- Na2CaMgAs2 (P-4m2, tetragonal): HISS (remark: without LO-TO splitting) top optical phonon 278 cm⁻¹
- Ir2AlSi (Fm-3m, cubic): SevenNet-l3i5 (machine-learned potential) (remark: without LO-TO splitting) top optical phonon 267 cm⁻¹
- Cu3Au-type AuAg3: rVV10 (remark: without LO-TO splitting) top optical phonon 154 cm⁻¹
- In2GaAlAs3P (Cm, monoclinic), +2% biaxial strain parallel to (001), zero out-of-plane strain: GGA-PBEsol (remark: without LO-TO splitting) top optical phonon 331 cm⁻¹
- CsLiCu2Br4 (I222): MACE-MPA-0+D3(BJ) (machine-learned potential) (remark: without LO-TO splitting) top optical phonon 307 cm⁻¹
- Cd3Zn3S2Te4 (Cm, monoclinic), (001) plane strained biaxially by +1.5%: HSE (remark: without LO-TO splitting) top optical phonon 268 cm⁻¹
- Mg5Zr3 (I4/mmm): PET-OMAD-S (machine-learned potential) (remark: without LO-TO splitting) top optical phonon 279 cm⁻¹
- V2CN (P3m1), on the lattice of Ta2CN: r²SCAN (remark: without LO-TO splitting) top optical phonon 462 cm⁻¹
- BiGa3Te6 (R3m, rhombohedral), keeping the BiSb3Te6 lattice: r2SCAN+rVV10 (remark: without LO-TO splitting) top optical phonon 166 cm⁻¹
- TiNbWAl (P4mm, tetragonal), at p = 7.5 GPa: GGA-PBEsol (remark: without LO-TO splitting) top optical phonon 333 cm⁻¹
- Na3MnH6 (R-3), -2.4% biaxial strain in the (11-20) plane: GGA-PBEsol (remark: without LO-TO splitting) top optical phonon 1831 cm⁻¹
- Sr4Sc4In3Ga (I4mm, tetragonal), uniaxial strain ∥ [110]: +1%: GGA-PBEsol (remark: without LO-TO splitting) top optical phonon 223 cm⁻¹
- cubic double perovskite Ba2ScTaO6: GGA-PBEsol (remark: without LO-TO splitting) top optical phonon 809 cm⁻¹
- ZrPtCuAl (F-43m, cubic): HISS (remark: without LO-TO splitting) top optical phonon 261 cm⁻¹
- Nb5Ni (P4/mmm, tetragonal): AM05 (remark: without LO-TO splitting) top optical phonon 235 cm⁻¹
- B20 CoSi (P2_13, cubic), uniaxial strain ∥ [111]: -1.5%: GFN1-xTB (tight binding) (remark: without LO-TO splitting) top optical phonon 423 cm⁻¹ [experiment: unstrained CoSi (B20 cubic, P213): highest zone-centre phonon 423.4 cm⁻¹ (single crystal, 40 K, inelastic neutron scattering)]
- Cs2Ba2BiSb (P-4m2, tetragonal): PET-MAD-S 1.6 (machine-learned potential) (remark: without LO-TO splitting) top optical phonon 111 cm⁻¹
- AgC2N3 (Pnma), -2% uniaxial strain along [001]: r²SCAN (remark: without LO-TO splitting) top optical phonon 2351 cm⁻¹
- Cu2ZnSiS4 (Pc), +0.75% biaxial strain in the (001) plane: GGA-PBEsol (remark: without LO-TO splitting) top optical phonon 497 cm⁻¹
- ordered In0.5Ga0.5Pd (Cmcm, orthorhombic): PET-OMat-S (machine-learned potential) (remark: without LO-TO splitting) top optical phonon 188 cm⁻¹
- ordered MgSe0.2Te0.8 (I-4m2, tetragonal), keeping the Mg5STe4 lattice: r2SCAN+D3(BJ) (remark: without LO-TO splitting) top optical phonon 306 cm⁻¹
- V2Pt (Fmmm, orthorhombic): r²SCAN (remark: without LO-TO splitting) top optical phonon 303 cm⁻¹
- HfTi4S3Se7 (P3m1, trigonal), keeping the HfSn4S3Se7 lattice: rVV10 (remark: without LO-TO splitting) top optical phonon 266 cm⁻¹
- Mg2C3 (C2/m, monoclinic), uniaxial strain ∥ [001]: +3.6%: HSE (remark: without LO-TO splitting) top optical phonon 1742 cm⁻¹